DFT results

| Compound | Symmetry | Method | Result | measured |
|---|---|---|---|---|
| tetragonal Sc3Ir4Zn | P4/mmm | DFT (r2SCAN) | density 12.76 g/cm³; energy above competing phases 4 meV/atom; cohesive energy 6.15 eV/atom; states at Fermi level 0.26 per eV per atom | - |
| wurtzite LiBr | P63mc | DFT (r2SCAN) | calculated band gap 5.64 eV | LiBr (Fm-3m): band gap 7.6 eV |